First-principles data

| crystal | symmetry | experiment | method | remark | bulk modulus [GPa] |
|---|---|---|---|---|---|
| Li₂PbNP | P4/mmm | - | PET-OMAD-S (machine-learned potential) | - | 64 |
| alpha-MoSi₂ | I4/mmm | bulk modulus 188.7 GPa (tetragonal, 298 K, about 95% dense, 5.966 g/cc) | PET-OMAD-S (machine-learned potential) | - | 201 |
| Lu₂RuCoC₂ | Pmmm | - | MACE-MPA-0 (machine-learned potential) | - | 150 |
| HfPtSi | Pnma | - | SevenNet-l3i5 (machine-learned potential) | - | 189 |
| Ti₂TaNbN₄ | R3m | - | PET-OMAD-S (machine-learned potential) | - | 284 |
| Mg₄Si₃GeN₈ | P1 | - | SevenNet-0+D3(BJ) (machine-learned potential) | - | 175 |
| Mo₃WS₈ | Imm2 | - | DFT (LDA) | - | 69 |
| TiSiO4 | C2 | - | MACE-MPA-0 (machine-learned potential) | - | 25 |
| PbCrO₃ | Pm-3m | bulk modulus 59 GPa (cubic perovskite, low-pressure phase, 298 K, equation-of-state fit with pressure derivative fixed at 4, high-pressure XRD) | PBEsol+U | not the ground state | 185 |
| zinc blende CdS | - | CdS (P63mc): bulk modulus 62 GPa | PET-OMat-S (machine-learned potential) | - | 54 |
| GaAlPSb | Pmm2 | - | DFT (LDA) | - | 71 |
| rock-salt VC | Fm-3m | - | GFN1-xTB (tight binding) | - | 213 |
| Hf3NbO8 | P4/mmm | - | MACE-MPA-0 (machine-learned potential) | - | 265 |
| cinnabar (HgS) | P3₂21 | bulk modulus 19.4 GPa (cinnabar, diamond-anvil powder XRD) | r2SCAN+rVV10 | - | 25 |
| Ba₂TiTaO₆ | P4/mmm | - | MACE-MPA-0 (machine-learned potential) | - | 145 |
| InAlAsSb | Pmm2 | - | PET-OMat-S (machine-learned potential) | - | 49 |
| Mg2AuAgZn2 | P-6m2 | - | SevenNet-l3i5 (machine-learned potential) | - | 65 |
| Mn | Fm-3m | Mn (I-43m): bulk modulus 131 GPa (powder, X-ray diffraction in a diamond anvil cell to 42 GPa) | DFT-PBEsol | - | 311 |
| Ni | - | bulk modulus 180 GPa (fcc) | DFT-PBEsol | - | 232 |
| AuCuSn₂ | P-3m1 | - | PET-MAD-S 1.6 (machine-learned potential) | - | 82 |
| Mg₄TiSiO₈ | F-43m | - | DFT-PBEsol | - | 171 |
| PbFCl-type BaFCl | - | bulk modulus 44 GPa (single crystal, 298 K, ultrasonic pulse echo and Brillouin scattering) | SevenNet-l3i5 (machine-learned potential) | - | 38 |
| wurtzite SiGe | P63mc | - | DFT-PBE | - | 74 |
| Au | - | bulk modulus 173 GPa (fcc) | DFT-PBE | - | 139 |